Calculated properties

MgNiS2 [R-3m] by r²SCAN+rVV10 -> computed band gap 1.06 eV
CsKPdAs2 [Cmcm] by DFT-r2SCAN -> computed band gap 1.07 eV
YTaO3(TeO3) [P21] by DFT-PBE -> computed band gap 2.95 eV
Tc2Al5 [C2/m] by BEEF-vdW -> computed band gap 0.00 eV
SrGaGe [P-6m2] by DFT-r2SCAN -> computed band gap 0.00 eV
Gd2ZnSeS3 [Pc] by DFT-PBE -> computed band gap 1.24 eV
Li2SrCaH6 [P4/mmm] by DFT-HSE06 -> computed band gap 2.47 eV
K3InP2 [Ibam], start: r²SCAN by GW (G0W0@r²SCAN) -> computed band gap 1.79 eV
NaMnO2 [Pnma] by r²SCAN+U -> computed band gap 2.39 eV
LiOCN [R3m] by DFT-HSE06 -> computed band gap 6.33 eV
SrGe3Br6 [P3m1] by DFT-HSE06 -> computed band gap 0.58 eV
LiF [Pm-3n] by DFT-HSE06 -> computed band gap 8.79 eV [measured: LiF (Fm-3m): band gap 13.6 eV (direct, at zone centre)]
YbF2 [Fm-3m], no spin by PBE0 -> computed band gap 2.69 eV
Na3As [P63cm], start: r²SCAN by GW (G0W0@r²SCAN) -> computed band gap 1.13 eV
Cs2Ba(O2)2 [Ibam] by DFT-HSE06 -> computed band gap 4.30 eV
NaH3F4 [P6322] by DFT-HSE06 -> computed band gap 9.58 eV
ZnAlSbTe [R3m] by DFT-HSE06 -> computed band gap 2.05 eV
SrCuO2 [Cmcm] by DFT-r2SCAN -> computed band gap 1.07 eV [measured: optical gap 1.42 eV (roughly, for light polarised along the Cu–O chains, at 300 K, by optical absorption and photoreflectance, on a single crystal)]
LuBiF6 [P-6] by DFT-r2SCAN -> computed band gap 5.88 eV
K2ZnSi [Cmcm] by DFT-r2SCAN -> computed band gap 0.54 eV
Tl4HgTeSe2 [Ibam] by DFT-HSE06 -> computed band gap 0.26 eV
KNaThF6 [P-3] by DFT-HSE06 -> computed band gap 9.30 eV
CdZn4Te5 [R3m] by DFT-r2SCAN -> computed band gap 1.43 eV
CsGeI3 [R3m] by DD-RSH-CAM with spin-orbit coupling -> computed band gap 1.21 eV [measured: band gap 1.74 eV (300 K, band-edge photoluminescence peak)]
LiYSeS [P212121] by DFT-r2SCAN -> computed band gap 2.44 eV
CaCoF4 [I41/a] by r²SCAN+U -> computed band gap 4.73 eV
MgWTe2Cl2 [P3m1] by DFT-HSE06 -> computed band gap 1.38 eV
cubic perovskite TlCaF3 by DD-r²SCANH with spin-orbit coupling -> computed band gap 7.41 eV
Ca2GeSiN4 [Cm] by r²SCANh -> computed band gap 3.51 eV
KMoO3 [Pm-3m] by r²SCANh -> computed band gap 0.00 eV
Ba2SiS4 [Pnma] by r²SCAN+rVV10 -> computed band gap 3.61 eV
Nb5Si2B [Fmmm] by DFT-PBE -> computed band gap 0.00 eV